DFT results

crystal	space group	system	functional	remark	result	expt.
WMoSe4	Pmmn, #59	neutral molybdenum on the tungsten site (Mo(W)), 24-atom supercell	HSE06@PBE	-	computed widest gap in the density of states around EF 1.346 eV; computed E_LUMO − E_HOMO 1.346 eV	Mo0.5W0.5Se2 (monolayer, P63/mmc): optical gap 1.57 eV (monolayer, 300 K, photoluminescence)
TaNbN2	P-6m2, #187	(11-20) surface, 4.5 Å thin film	DFT-PBE	-	mean nearest-neighbour distance 2.033 Å; z_max − z_min of the slab's atomic positions 2.944 Å; shortest interatomic contact 1.993 Å	-
B8N4As3P	R3m	-	DFT-PBEsol	-	V/N 9 A^3/atom	-
wurtzite aluminum arsenide	-	tellurium incorporated on the arsenic sublattice (Te(As)), site fraction 1/18	PET-OMAD-S+D3(BJ) (machine-learned potential)	-	substitutional energy 0.2 eV	-
W	-	(110) film, about 13 Å thick	DFT-PBEsol	-	cell length a 3.155 Å; b-axis length 4.461 Å; mean nearest-neighbour distance 2.688 Å; thickness excluding van der Waals radii 11.01 Å	-
NiCu6	C2/m, #12	-	DFT (LDA)	doubtful: it includes the strain energy of another functional's geometry	ΔEf 0.0 eV per atom	-
InLiO	P4/mmm, #123	(110) surface, 10.4 Å thin film	DFT-PBE	-	work function φ 3.9 eV	-
SnSiO4	Pmn21, #31	(100) surface, 8.9 Å thin film	PBEsol+D3(BJ)	-	valence band maximum below the vacuum level 6.4 eV	-
CaMgCo4O8	Amm2, #38	-	PET-OMat-S (machine-learned potential)	-	compression modulus 168 GPa	-
ScGaO3	Pnma, #62	(001) surface, 7.5 Å thin film	DFT (LDA)	doubtful: it includes the strain energy of another functional's geometry	surface energy σ 1.8 J m-2	-
SnGeSe4	P2/m, #10	-	PBE+D3(BJ)	doubtful	D(E) averaged from about 0.2 eV below to about 0.2 eV above EF 0.134 states/eV per atom	-
PtPdGeSi	Pmn21, #31	(100) surface, 3.6 Å thin film	DFT-PBE	doubtful: it includes the strain energy of another functional's geometry	surface energy σ 1.0 J m-2	-
NaLaO2	R-3m	(11-20) surface, 5.4 Å film	DFT (r2SCAN)	-	computed energy gap 2.3 eV	-
ScNbSe6	-	sheet	MS2	-	D(E) averaged from about 0.4 eV below to about 0.4 eV above EF 0.267 states/eV per atom	-
Al2TaVO8	I-4, #82	-	LDA+U	-	CBM effective mass 2.67 m0	-
MgH4ZnO4	-	two-dimensional (2D) nanosheet	DFT (LDA)	-	valence band maximum below the vacuum level 4.2 eV	-
IrCuAl4	I422, #97	(100) surface, 6.0 Å thin film	PET-MAD-S 1.6 (machine-learned potential)	-	surface energy σ 1.8 J m-2	-
Ga4Te3Se	P3m1, #156	neutral selenium on the gallium site (Se(Ga)) (site 4 of 4), biaxially strained by +2.25% in the (0001) plane, cell of 32 atoms	PBE+D3(BJ)	-	average outward movement of the atoms coordinating the defect site 0.203 Å; largest displacement of a host atom 0.986 Å	-
3C-gallium phosphide	-	(110) surface, 5.8 Å thin film	PBE0@PBE	-	EA 4.4 eV	electron affinity 3.74 eV ((110) face, photoemission ionisation energy less the band gap)
ZrAlC2	P4/mmm	(110) surface, 4.6 Å film	MACE-MPA-0 (machine-learned potential)	-	surface energy σ 1.3 J m-2	-
CsBiF6 (cesium hexafluorobismuthate)	-	(11-20) thin film, ~8 Å thick, outermost F replaced by Br	HSE06@PBE	-	computed energy gap 3.1 eV	-
LaIr2Si2	P4/nmm	(100) surface, 6.3 Å film	DFT-PBEsol	-	D(E) averaged from about 0.2 eV below to about 0.2 eV above EF 0.567 states/eV per atom	-
ZrTi3O8	C222, #21	neutral oxygen-site vacancy (V(O)) (site 3 of 3), 36-atom supercell	DFT (r2SCAN)	doubtful	total spin magnetic moment of the cell 1.929 Bohr magnetons	-
TiRuO4	I41md, #109	(110) surface, 9.3 Å thin film	DFT-PBEsol	-	work function φ 6.3 eV	-